Simulation summary

Calculations on Ta substituting for Zn in wurtzite ZnTe [P63mc] (1 in 18) with DFT-HSE06 (remark: doubtful) yield a calculated largest E_g near the Fermi energy of 0.898 eV. As measured, ZnTe (P63mc) has a band gap of 2.3 eV (nanostructure, micro-photoluminescence of single nanowires at room temperature).

With DFT-r2SCAN, we obtain for CoRh2S2Se2 [Imma] an electronic DOS in a window of about ±0.4 eV centered on the Fermi energy of 0.620 states/eV per atom.

Calculations on the (110) surface of FePd2Cu [P4/mmm] (7.7 Å film) with DFT (LDA) (remark: doubtful) yield a spin polarization P close to the Fermi level of -60.92 %.

With DFT (LDA), we obtain for germanium incorporated on the indium sublattice (Ge_{In}) (4-fold site) in In3La2MgZn4 [C222] (1 out of 9) an electronic DOS in a window of about ±0.4 eV centered on the Fermi energy of 0.358 states/eV per atom.

Calculations on lead incorporated on the tin sublattice (Pb_{Sn}) (8-fold site) in Ga2Mn6Sn4Y [P6/mmm] (1 out of 12) with DFT-PBEsol yield an electronic DOS in a window of about ±0.4 eV centered on the Fermi energy of 0.776 states/eV per atom, a spin polarization P close to the Fermi level of -8.90 %, a M_tot per cell of 37.79 Bohr magnetons and a largest single-site spin moment (m_max) of 2.332 Bohr magnetons.

With HSE06@PBE, we obtain for Cs2NaLaBr5Cl [I4mm] a calculated VBM–CBM gap of 5.72 eV.

With DFT-r2SCAN, we obtain for a neutral vacant nitrogen site (Va_{N}) (site 1 of 6) in InN6Sc4Y [P3m1] (36-site supercell, all Δμ = 0 relative to the elemental phases) a ΔE_f of 3.74 eV.

Calculations on CaGaI3 [C2/m] with DFT-PBEsol yield a formation enthalpy of -1.25 eV atom⁻¹.

Calculations on Mo2N4RuTi [P-3m1] with PET-MAD-S 1.6 (machine-learned potential) yield a lowest Γ-point phonon frequency excluding acoustic modes (imaginary reported as negative) of 116.8 cm-1.

Calculations on thiogallate-type cadmium aluminum selenide with DFT-PBEsol yield a calculated largest E_g near the Fermi energy of 2.026 eV and a calculated HOMO-LUMO energy gap ΔE_HL of 2.026 eV. When it is measured, the band gap is 3.08 eV (13 K, optical energy gap).

With HSE06+D3(BJ), we obtain for a neutral I vacancy (site 3 of 3) in Ca2PbI6 [R-3m] (36-atom cell) a calculated largest E_g near the Fermi energy of 1.774 eV, a calculated HOMO-LUMO energy gap ΔE_HL of 0.665 eV, a M_tot per cell of 1 Bohr magnetons and a largest single-site spin moment (m_max) of 0.104 Bohr magnetons.

Calculations on the (100) surface of HfCuSiAs [P4/nmm] (7.2 Å film) with DFT-r2SCAN yield a WF of 4.65 eV.

With DFT-HSE06, we obtain for cadmium incorporated on the indium sublattice (Cd_{In}) in CoInNi2Sb [P-6m2] (1 out of 6) (remark: doubtful: it includes the strain energy of another functional's geometry) an energy of substitution of 0.76 eV.

Calculations on a (110) slab of AgCu4 [I4/mmm] (slab thickness = 5.6 Å) with DFT-PBEsol yield a surface energy of 1.55 J/m².

Calculations on BaSrLaTaO6 [Cm] with DFT-r2SCAN (remark: doubtful) yield a reciprocal of the direction-averaged inverse hole effective mass of 3.322 m_0.

Calculations on a (10-11) slab of RuV2 [P-3m1] (slab thickness = 10.7 Å) with HSE12s (remark: doubtful: it includes the strain energy of another functional's geometry) yield a surface energy of 3.22 J/m².

Calculations on a (10-10) slab of GeNi4SiSr2 [P-3m1] (slab thickness = 10.5 Å) with GAM (remark: doubtful: it includes the strain energy of another functional's geometry) yield a surface energy of 1.21 J/m².

With DFT-HSE06, we obtain for indium incorporated on the platinum sublattice (In_{Pt}) in fluorite-type platinum dialuminide (1 out of 16) an electronic DOS in a window of about ±0.4 eV centered on the Fermi energy of 0.307 states/eV per atom.

With DFT-r2SCAN, we obtain for W substituting for V in Ta6VRu [I4/mmm] (1 in 4) a cell parameter a of 4.538 angstrom, a unit-cell parameter c of 13.10 angstrom, a mean dopant–neighbour distance over the 8 closest atoms of 2.766 angstrom and a change in average atomic volume of 0.428 %.

Calculations on Cr substituting for Bi in Bi2O2Se [I4/mmm] (1 in 10) with DFT-PBEsol (remark: doubtful: the result may have an error that comes from the set-up or the analysis) yield a largest single-site spin moment (m_max) of 2.437 Bohr magnetons.

Calculations on a (110) slab of CoFeZn [I4mm] (slab thickness = 10.1 Å) with DFT-r2SCAN yield a net magnetization of 1.46 μB per atom.

Calculations on the (110) surface of TiRu2Pt2Al3 [P4mm] (10.9 Å film) with DFT-r2SCAN yield an electronic DOS in a window of about ±0.2 eV centered on the Fermi energy of 0.421 states/eV per atom.

With DFT-r2SCAN, we obtain for a (11-20) film of Pt2Al3 (about 8 Å thick, with Cu for the outermost Al) an electronic DOS in a window of about ±0.2 eV centered on the Fermi energy of 0.405 states/eV per atom.

With DFT-r2SCAN, we obtain for Mn substituting for Sc in Rb2ScAgF6 [R-3] (1 in 4) a M_tot per cell of 4 Bohr magnetons and a largest single-site spin moment (m_max) of 3.474 Bohr magnetons.